Formula  Space group  Method  Result  experimental value
Al$_6$WTi  No. 12  PET-OMat-S (machine-learned potential)  shear modulus (VRH average) 89.49 GPa; isotropic Young's modulus in the Voigt–Reuss–Hill (VRH) scheme 216.2 GPa; Poisson's ratio (Voigt–Reuss–Hill average) 0.208; longitudinal sound velocity v$_l$ (polycrystalline) 6.766 km s⁻¹; transverse wave speed c$_T$ in a polycrystalline solid 4.108 km s⁻¹; θ$_D$ from elastic constants 543.1 K  -
FeLaO$_2$S  No. 123  SevenNet-l3i5 (machine-learned potential)  shear modulus (VRH average) 45.40 GPa; isotropic Young's modulus in the Voigt–Reuss–Hill (VRH) scheme 119.1 GPa; elastic constant C$_{11}$ 228.5 GPa; elastic constant C$_{12}$ 153.5 GPa; elastic constant C$_{13}$ 40.27 GPa; elastic constant C$_{33}$ 124.5 GPa  -
GaInSSe  No. 187  PET-OMAD-S+D3(BJ) (machine-learned potential)  shear modulus (VRH average) 19.78 GPa; isotropic Young's modulus in the Voigt–Reuss–Hill (VRH) scheme 50.61 GPa; elastic constant C$_{11}$ 85.25 GPa; elastic constant C$_{12}$ 30.45 GPa; elastic constant C$_{13}$ 17.58 GPa; elastic constant C$_{33}$ 54.33 GPa  -
MgSiN2  R3m  PBE+D3(BJ)  shear modulus (VRH average) 82.95 GPa; isotropic Young's modulus in the Voigt–Reuss–Hill (VRH) scheme 212.4 GPa; elastic constant C$_{11}$ 312.1 GPa; elastic constant C$_{12}$ 105.2 GPa; elastic constant C$_{13}$ 62.33 GPa  MgSiN2 (Pna21): shear modulus = 113 GPa (powder), Young's modulus = 281 GPa (ceramic)
VZrHf$_2$  No. 44  PET-OMat-S (machine-learned potential)  shear modulus (VRH average) 22.08 GPa; isotropic Young's modulus in the Voigt–Reuss–Hill (VRH) scheme 61.56 GPa; Poisson's ratio (Voigt–Reuss–Hill average) 0.394; longitudinal sound velocity v$_l$ (polycrystalline) 3.542 km s⁻¹; transverse wave speed c$_T$ in a polycrystalline solid 1.480 km s⁻¹; θ$_D$ from elastic constants 181.9 K  -
Ge$_9$Si$_5$  No. 160  MACE-MPA-0 (machine-learned potential)  shear modulus (VRH average) 43.02 GPa; isotropic Young's modulus in the Voigt–Reuss–Hill (VRH) scheme 108.5 GPa; elastic constant C$_{11}$ 141.7 GPa; elastic constant C$_{12}$ 47.12 GPa; elastic constant C$_{13}$ 39.21 GPa; elastic constant C$_{33}$ 146.8 GPa  -
NiCuSi2  Pmn21  PET-OMat-S (machine-learned potential)  shear modulus (VRH average) 38.81 GPa; isotropic Young's modulus in the Voigt–Reuss–Hill (VRH) scheme 106.1 GPa  -
zinc blende AlP  No. 216  optB86b-vdW  shear modulus (VRH average) 46.96 GPa; isotropic Young's modulus in the Voigt–Reuss–Hill (VRH) scheme 119.0 GPa; elastic constant C$_{11}$ 127.4 GPa; elastic constant C$_{12}$ 64.18 GPa; elastic constant C$_{44}$ 61.23 GPa  -